{"compound": "trigonal vanadium diboride", "space_group": "No. 164", "system": "F incorporated on the B sublattice, 1/36 substitution", "method": "r²SCAN+SOC", "average DOS within approximately ±0.4 eV of the Fermi level [states/eV per atom]": 0.394}
{"compound": "hexagonal Nb3Te4", "space_group": "No. 176", "system": "S incorporated on the Te sublattice (6-fold site), 1/16 substitution", "method": "MS0", "average DOS within approximately ±0.4 eV of the Fermi level [states/eV per atom]": 0.397}
{"compound": "Sn3Sb2As", "space_group": "I4/mmm", "system": "neutral Sb vacancy, 30-atom cell", "method": "LDA", "average DOS within approximately ±0.4 eV of the Fermi level [states/eV per atom]": 0.481}
{"compound": "hexagonal Ba2SrAg6", "space_group": "No. 191", "system": "Pb incorporated on the Ag sublattice, dopant: Pb, 16.7%", "method": "PBEsol", "average DOS within approximately ±0.4 eV of the Fermi level [states/eV per atom]": 0.556}
{"compound": "cubic Li3LaNb4O12", "space_group": "No. 204", "method": "PBEsol", "average DOS within approximately ±0.4 eV of the Fermi level [states/eV per atom]": 0.194}
{"compound": "monoclinic Ti2CoCu3Al2", "space_group": "No. 6", "method": "HSE06", "average DOS within approximately ±0.4 eV of the Fermi level [states/eV per atom]": 0.442}
{"compound": "Y2AuZn", "space_group": "P4/mmm", "system": "Cd substituting for Au, 1 in 8", "method": "r²SCAN", "average DOS within approximately ±0.4 eV of the Fermi level [states/eV per atom]": 0.640}
{"compound": "Ca4Zr3TaN8", "space_group": "R-3m", "system": "O substituting for N (next to 3 Ca and 3 Zr), 1 in 16", "method": "PBEsol", "average DOS within approximately ±0.4 eV of the Fermi level [states/eV per atom]": 0.165}
{"compound": "hexagonal titanium monosulfide", "space_group": "No. 187", "system": "Mo incorporated on the Ti sublattice, 1/18 substitution", "method": "PBEsol", "average DOS within approximately ±0.4 eV of the Fermi level [states/eV per atom]": 0.369}
{"compound": "monoclinic LuAg4", "space_group": "No. 12", "method": "r²SCAN+SOC", "average DOS within approximately ±0.4 eV of the Fermi level [states/eV per atom]": 0.288}
{"compound": "orthorhombic lanthanum ferrite", "space_group": "No. 62", "expt.": "ordered moment 3.77 μB (powder, for Fe, time-of-flight neutron diffraction)", "method": "LDA", "average DOS within approximately ±0.4 eV of the Fermi level [states/eV per atom]": 0.519, "spin polarization ratio near the Fermi energy [%]": -58.98, "maximum local spin moment [Bohr magnetons]": 2.860}
{"compound": "orthorhombic Ba2CuSi3", "space_group": "No. 69", "method": "MS1", "average DOS within approximately ±0.4 eV of the Fermi level [states/eV per atom]": 0.294}
{"compound": "Ti5AgAl4", "space_group": "P4/mmm", "system": "neutral Ag vacancy, 40-atom cell", "method": "r²SCAN", "average DOS within approximately ±0.4 eV of the Fermi level [states/eV per atom]": 0.862}
{"compound": "trigonal GaAl2N2As", "space_group": "No. 156", "system": "Zn incorporated on the Al sublattice (site 3 of 4), 1/16 substitution", "method": "rMS-RPBEl", "average DOS within approximately ±0.4 eV of the Fermi level [states/eV per atom]": 0.081}
{"compound": "cubic ScCoGa3", "space_group": "No. 221", "method": "PBEsol", "average DOS within approximately ±0.4 eV of the Fermi level [states/eV per atom]": 0.474}
{"compound": "trigonal Sc9In3O2", "space_group": "No. 164", "method": "SG4", "average DOS within approximately ±0.4 eV of the Fermi level [states/eV per atom]": 0.905}
{"compound": "rhombohedral SrRhZnIn", "space_group": "No. 160", "system": "Ir incorporated on the Rh sublattice, 1/8 substitution", "method": "r²SCAN", "average DOS within approximately ±0.4 eV of the Fermi level [states/eV per atom]": 0.511}
{"compound": "monoclinic Ta2WMoN4", "space_group": "No. 10", "system": "Bi incorporated on the Ta sublattice (site 2 of 2), 1/8 substitution", "method": "HSE06", "average DOS within approximately ±0.4 eV of the Fermi level [states/eV per atom]": 0.297}
{"compound": "tetragonal Fe4Co3Ni9", "space_group": "No. 115", "system": "Pd incorporated on the Ni sublattice (site 3 of 5), dopant: Pd, 5.56%", "method": "r²SCAN", "average DOS within approximately ±0.4 eV of the Fermi level [states/eV per atom]": 0.568, "spin polarization ratio near the Fermi energy [%]": -54.90, "net spin magnetisation per cell [Bohr magnetons]": 46.58, "maximum local spin moment [Bohr magnetons]": 3.226}
{"compound": "orthorhombic Sc2BiS", "space_group": "No. 59", "method": "vdW-DF3-opt2", "average DOS within approximately ±0.4 eV of the Fermi level [states/eV per atom]": 0.558}
{"compound": "Sc2HfB6", "space_group": "P6/mmm", "system": "neutral B interstitial, 27-atom cell", "method": "r²SCAN+SOC", "average DOS within approximately ±0.4 eV of the Fermi level [states/eV per atom]": 0.174}
{"compound": "rhombohedral Mg4Pd3Au", "space_group": "No. 166", "system": "neutral Mg vacancy defect (14-fold site), 32-atom supercell", "method": "GAM", "average DOS within approximately ±0.4 eV of the Fermi level [states/eV per atom]": 0.366}
{"compound": "Sn4S5Te3", "space_group": "Pm", "system": "neutral S-on-Te antisite (site 2 of 3), 24-atom cell", "method": "HSE06+D3(BJ)", "average DOS within approximately ±0.4 eV of the Fermi level [states/eV per atom]": 0.079}
{"compound": "rhombohedral La6Rh2CoAu", "space_group": "No. 146", "system": "Ir incorporated on the Rh sublattice (next to 1 Au and 6 La), 1/8 substitution", "method": "r²SCAN+SOC", "average DOS within approximately ±0.4 eV of the Fermi level [states/eV per atom]": 0.812}